Calculated properties

Calculations on Ti3MoSi2 (space group Fmm2) (+2% uniaxial strain along [010]) with r2SCAN yield a volume per atom of 15.2 Å³/atom.
With MACE-MPA-0 (machine-learned potential), we obtain for HfO₈PbSr₄ (space group #10) a volume per atom of 15.6 Å³/atom.
Experimentally, unstrained AgSnF6 (P-1) has a volume of 14.73 Å³/atom (diffraction). With PET-OMAD-S (machine-learned potential), we obtain for AgSnF6 (space group P-1) (+3% biaxial strain in the (001) plane) a volume per atom of 15.9 Å³/atom.
As measured, In2IrLi (Fm-3m) has a volume of 16.88 Å³/atom (diffraction). With LDA, we obtain for In₂IrLi (space group #225) a volume per atom of 16.2 Å³/atom.
Calculations on Na₂SSe₃SiSr (space group #8) with HSE06 yield a volume per atom of 24.8 Å³/atom.
Calculations on B₂GaSb₃ (space group #44) with r2SCAN yield a volume per atom of 21.3 Å³/atom.
With PBEsol, we obtain for HfO₆Sn₂ (space group #162) (+1.2% strain applied along the [0001] axis) a volume per atom of 12.2 Å³/atom.
Experimentally, unstrained Al4CO4 (Cmc21) has a volume of 12.46 Å³/atom (diffraction). Calculations on Al₄CO₄ (space group #36) (+2% strain applied along the [010] axis) with r2SCAN yield a volume per atom of 12.5 Å³/atom.
Calculations on ordered Zn₀.₂₅Cd₀.₇₅S (space group #221) with SevenNet-0 (machine-learned potential) yield a volume per atom of 19.9 Å³/atom.
Calculations on V3CuN (space group Pm-3m) with PBEsol yield a volume per atom of 11.4 Å³/atom.
With r2SCAN, we obtain for Ge₄MnTi₇ (space group #12) a volume per atom of 15.5 Å³/atom.
With PBEsol, we obtain for Sr3Tl2As4 (space group C2/m) a volume per atom of 28.0 Å³/atom.
With r2SCAN+D3(BJ)-ATM, we obtain for Cd3IrAu2 (space group P4/mmm) a volume per atom of 17.8 Å³/atom.
With PBEsol, we obtain for In₂SnTe (space group #122) a volume per atom of 35.9 Å³/atom.
Calculations on NaRhTe2 (space group R-3m) with PET-MAD-S 1.6 (machine-learned potential) yield a volume per atom of 25.1 Å³/atom.
Measurements on unstrained Ba2CaO6W (I4/m) find a volume of 14.81 Å³/atom (diffraction). Calculations on Ba₂CaO₆W (space group #12) (+2% strain applied along the [001] axis) with rev-vdW-DF2 yield a volume per atom of 15.2 Å³/atom.
Calculations on Ca2RhCuN (space group P4/mmm) with LDA yield a volume per atom of 17.4 Å³/atom.
With OFR2, we obtain for In₂Zr (space group #70) a volume per atom of 22.6 Å³/atom.
Calculations on AlSiCN (space group P3m1) with PET-OMAD-S+D3(BJ) (machine-learned potential) yield a volume per atom of 10.2 Å³/atom.
Calculations on Au₄Ti (space group #87) with PBEsol yield a volume per atom of 16.5 Å³/atom.
With r2SCAN+D3(BJ), we obtain for AgHSe (space group Aem2) (+3% biaxial strain in the (100) plane) a volume per atom of 20.6 Å³/atom.
Calculations on HfO₈SiZr₂ (space group #121) with HSE06 yield a volume per atom of 10.6 Å³/atom.
Calculations on Al₂InN₄Sc (space group #115) ((100)-plane biaxial strain: -2.4%) with PET-MAD-S 1.6 (machine-learned potential) yield a volume per atom of 12.2 Å³/atom.
With HSE06+D3(BJ), we obtain for S₆SnTaZr (space group #156) a volume per atom of 20.3 Å³/atom.